We ran PBE on CdMg₃Se₄ [P4̄3m] and found that its atomic volume is 28 Å³ per atom.
When Ta₆SnSb [Pm3̄] is calculated with PBE, the atomic volume is 19 Å³ per atom.
When alpha-Mg is calculated with PET-MAD-S 1.6 (machine-learned potential), the atomic volume is 23 Å³ per atom. In the lab, Mg (P63/mmc) shows a volume of 23.79 Å³/atom (diffraction).
We ran SevenNet-0+D3(BJ) (machine-learned potential) on CsPbCl₃ [R3m] and found that its atomic volume is 37 Å³ per atom. In experiments on CsPbCl3 (Pm-3m), the volume is 35.22 Å³/atom (diffraction).
When Ta₂NbCN₂ [Amm2] is calculated with r2SCAN, the atomic volume is 12 Å³ per atom.
When In4Sb3As [I-42m] is calculated with PBEsol, the atomic volume is 26 Å³ per atom.
We ran PET-OMAD-S+D3(BJ) (machine-learned potential) on Mg₆P₃BrCl₂ [R32] and found that its atomic volume is 22 Å³ per atom.
We ran PW91 on Sr₂H₃NO₆ [P6̄2m] and found that its atomic volume is 11 Å³ per atom. Experimentally, it has a volume of 11.20 Å³/atom (293 K, diffraction).